When Sc3InN4 in Cmmm is calculated with PBE, the cell volume per atom is 12 Å3/atom.
When CuHfN2Na in P-4m2, No. 115 is calculated with PET-MAD-S 1.6 (machine-learned potential), the cell volume per atom is 16 Å3/atom.
We ran PBEsol on HfRe3VZr in P6_3mc, No. 186 ((0001) plane strained biaxially by +3%) and found that its cell volume per atom is 17 Å3/atom.
In experiments on CuO (C2/c) at ambient pressure, the volume is 10.13 Å³/atom (diffraction). We ran r2SCAN on CuO (cupric oxide) in Fm-3m, No. 225 (at 16 GPa) and found that its cell volume per atom is 9 Å3/atom.
Experimentally, AgBiSe2 (R-3m) has a volume of 24.77 Å³/atom (diffraction). When rhombohedral AgBiSe2 in R-3m is calculated with PET-OMat-S (machine-learned potential), the cell volume per atom is 25 Å3/atom.
When C3Si2Ta in P3m1, No. 156 (uniaxial strain ε = +3% along [0001]) is calculated with PBEsol, the cell volume per atom is 12 Å3/atom.
In the lab, Co (Fm-3m) shows a volume of 11.17 Å³/atom (diffraction). We ran SevenNet-l3i5 (machine-learned potential) on Co (cobalt) in Fm-3m, No. 225 and found that its cell volume per atom is 11 Å3/atom.
When ZnS (P63mc) is measured, the volume is 19.81 Å³/atom (4-layer polytype, diffraction). We ran PBEsol on 4H-zinc sulfide in P6_3mc, No. 186 (initial structure: P63mc, variant 2) and found that its cell volume per atom is 19 Å3/atom.
We ran r2SCAN on NaBiS2 (sodium bismuth sulfide) in P-6m2, No. 187 and found that its cell volume per atom is 30 Å3/atom.
We ran PBE on A15 V3Ga in Pm-3n and found that its cell volume per atom is 14 Å3/atom.
When MgSn2ZnO4 in P3m1 is calculated with SevenNet-l3i5 (machine-learned potential), the cell volume per atom is 16 Å3/atom.
We ran PET-OMat-S (machine-learned potential) on CSiSn2 in P3m1, No. 156 (uniaxial strain ε = +2.4% along [0001]) and found that its cell volume per atom is 22 Å3/atom.
We ran GFN1-xTB (tight binding) on NbMo2S3Se3 in P3m1 (+0.75% biaxial strain in the (0001) plane) (remark: doubtful: it relaxed to a cell whose proportions differ from the given one's by over 8%) and found that its cell volume per atom is 18 Å3/atom.
When ordered Hf0.5Ti0.5VSi4 in Cm, No. 8 ((001) plane strained biaxially by +0.5%) is calculated with PBEsol, the cell volume per atom is 14 Å3/atom.
We ran PBE on Pb2ZrHfO6 in P4mm and found that its cell volume per atom is 15 Å3/atom.
In experiments on unstrained WSi2 (I4/mmm), the volume is 13.48 Å³/atom (diffraction). When tetragonal tungsten disilicide in I4/mmm, No. 139 (uniaxial strain ε = -2% along [100]) is calculated with PBEsol, the cell volume per atom is 13 Å3/atom.
When Mn3Ni3AsP2 in P-6 (+1.2% biaxial strain in the (0001) plane) is calculated with SevenNet-0 (machine-learned potential), the cell volume per atom is 12 Å3/atom.
We ran Stillinger-Weber (force field) on CdHgSeTe in R3m and found that its cell volume per atom is 31 Å3/atom.
When B6P (boron subphosphide) in R-3m, No. 166 is calculated with RPBE+D3, the cell volume per atom is 9 Å3/atom.
Experimentally, SnSe (Fm-3m) has a volume of 27.27 Å³/atom (diffraction). When NaCl-type tin selenide is calculated with PET-OMAD-S (machine-learned potential), the cell volume per atom is 26 Å3/atom.
As measured, PtTe2 (P-3m1) has a volume of 24.43 Å³/atom (diffraction). We ran PBEsol on PtTe2 in P-3m1 and found that its cell volume per atom is 25 Å3/atom.
Experimentally, BiO3Sc (C2) has a volume of 13.73 Å³/atom (diffraction). When BiO3Sc in Pm-3m, No. 221 is calculated with PBEsol, the cell volume per atom is 13 Å3/atom.
When AgAu in R-3m, No. 166 is calculated with PBE, the cell volume per atom is 18 Å3/atom.
We ran PBE on PdPtSi4Ti2 in Pm, No. 6 (at 7.5 GPa) and found that its cell volume per atom is 14 Å3/atom.